HSE predicts that B1 In1 Sb2 in P-4m2 has a density of states within about 0.2 eV of the Fermi level of 0.032 states/eV per atom. RPA@r2SCAN predicts that Ir2 Pt1 Rh1 in Pmm2 has an energy of formation of 0.0 eV per atom. r2SCAN+rVV10 predicts that Br3 I1 Pd2 Se2 in Pm (remark: without LO-TO splitting) has a top optical phonon of 248 cm⁻¹. GGA-PBEsol predicts that HfTi3CN3 in Pm-3m (remark: without LO-TO splitting) has a top optical phonon of 622 cm⁻¹. r²SCAN predicts that Cs1 F6 Pb2 Rb1 in Pm has a bulk modulus of 12 GPa. MACE-MPA-0+D3(BJ) (machine-learned potential) predicts that V4I5Br3 in Cm (remark: not the ground state) has a volume of 31 Å³ per atom. GGA-PBEsol predicts that Cs2 F5 Mo1 in P4/mmm (remark: not the ground state; without LO-TO splitting) has a top optical phonon of 501 cm⁻¹. r²SCAN gives Hg3 Se4 Zn1 in R3m ((11-20) biaxial strain, ε = +2%) a lattice constant a of 4.313 Å, a lattice constant c of 43.05 Å, a density of 7.206 g/cm³, a mean distance to the nearest neighbour of 2.606 Å, a shortest distance from Hg to its first shell of neighbours of 2.670 Å and a longest distance from Hg to its first shell of neighbours of 2.685 Å. GGA-PBEsol gives K1 Na3 O10 S4 in Pm a volume of 16 Å³ per atom. r²SCAN predicts that Ag1 As1 Cu2 Te4 in I-42m ((001) biaxial strain, ε = -0.8%) has a volume of 28 Å³ per atom. SCAN+rVV10 predicts that Au1 Fe4 Zr1 in F-43m has a density of states within about 0.2 eV of the Fermi level of 0.458 states/eV per atom, a spin polarisation near the Fermi level of -24.38 % and a largest spin moment on one atom of 2.541 μB. r²SCAN predicts that Br2 Cl2 Cs1 In1 Rb2 in P2/m has a mean electron mass of 0.75 electron masses. PET-OMat-S (machine-learned potential) predicts that Ga1 In3 Sc4 Sr4 in I4mm (-2% [110] uniaxial strain) (remark: without LO-TO splitting) has a top optical phonon of 216 cm⁻¹. HISS predicts that Ag2 Hf1 in P4/nmm has a calculated band gap of 0.0 eV. HSE predicts that Cd1 Mg1 S3 Sn1 in P3m1 ((11-20) biaxial strain, ε = -0.5%) has a lattice constant a of 3.871 Å, a lattice constant c of 9.556 Å, a density of 4.687 g/cm³, a mean distance to the nearest neighbour of 2.699 Å, a shortest distance from Mg to its first shell of neighbours of 2.632 Å and a longest distance from Mg to its first shell of neighbours of 2.667 Å. MACE-MPA-0 (machine-learned potential) predicts that Sc4TiN4 in I4/m has an energy of formation of -1.7 eV per atom. GGA-PBEsol gives C3 Ge1 Si4 in I-42m (under 7.5 GPa pressure) (remark: without LO-TO splitting) a top optical phonon of 787 cm⁻¹. GGA-PBEsol gives As1 Bi4 Ga1 In4 in R3m (remark: metallic, and in good metals electrons carry most of the heat; the lattice part leaves out scattering by electrons, so may be too high) a lowest optical phonon at the zone centre (negative if imaginary) of 18.71 cm⁻¹ and a lattice thermal conductivity across the c axis at 300 K of 2.365 W/(m K). r²SCAN predicts that F6 Hf1 V1 in Fm-3m has a density of 4.253 g/cm³, a mean distance to the nearest neighbour of 2.008 Å, a lattice constant a of 8.125 Å and a mean distance from the V site to its 6 nearest neighbours of 2.062 Å. In the lab, it shows a = 8.042 Å (diffraction). HSE predicts that Au1 La1 O2 in R-3m has a calculated band gap of 3.8 eV. GGA-PBEsol predicts that Al2 As6 B1 Ga3 in P3m1 has a shear modulus (Hill average) of 43.52 GPa, a Young's modulus (Hill average) of 109.6 GPa, an elastic constant C11 of 135.2 GPa, an elastic constant C12 of 48.34 GPa, an elastic constant C13 of 38.10 GPa and an elastic constant C33 of 163.3 GPa. LDA gives Ni2 Sc1 Si2 in I4/mmm a density of states within about 0.2 eV of the Fermi level of 0.688 states/eV per atom. HSE06+D3 predicts that O5 Se1 Ti3 in P31m has a calculated smallest direct gap of 3.149 eV. r²SCAN predicts that RbLiPtF6 in P312 (remark: doubtful: two programs disagree under PBEsol) has a mean electron mass of 7.58 electron masses.